crystal, space group, system, experimental value, functional, cell volume per atom [Å³ per atom]
ordered W0.5Mo0.5Se1.5Te0.5, #156, -, -, PBE+D3(BJ), 21
Ti3CN2, #11, under biaxial strain of -1% in the (001) plane, -, PET-OMat-S (machine-learned potential), 10
ordered Ga0.625Al0.375Se, #156, under biaxial strain of +1% in the (0001) plane, -, r2SCAN+D3(BJ), 25
4H-Ge, -, -, "Ge (Fd-3m): volume = 22.64 Å³/atom (298 K, diffraction)", PET-OMat-S (machine-learned potential), 24
SrMnSb2, I-4m2, at 8 GPa, -, r2SCAN, 25
ordered In0.75Al0.25P0.75As0.25, #38, P = 1 GPa, -, PBE, 20
CoTiSi4, #38, -, -, PET-OMat-S (machine-learned potential), 13
rhombohedral BiAlO3, R3c, -, -, LDA, 11
SnMn3C, #166, -, -, PBE, 12
La4N3F3, #10, under biaxial strain of -3% in the (001) plane, -, r2SCAN, 17
TlAgI2, #140, -, volume = 33.30 Å³/atom (diffraction), PBEsol, 32
TiCu, P-6m2, at 7.5 GPa, TiCu (P4/mmm) at ambient pressure: volume = 14.08 Å³/atom (diffraction), PET-OMat-S (machine-learned potential), 14
VW2MoSi8, P4/mmm, -, -, PBE, 13
HgPd, #198, -, HgPd (P4/mmm): volume = 16.95 Å³/atom (diffraction), PBE, 19
WMo2ReS8, P3m1, +3.6% biaxial strain in the (0001) plane, -, PBE+D3(BJ), 18
PbCs2F6, #225, P = 0.5 GPa, -, PET-OMAD-S (machine-learned potential), 21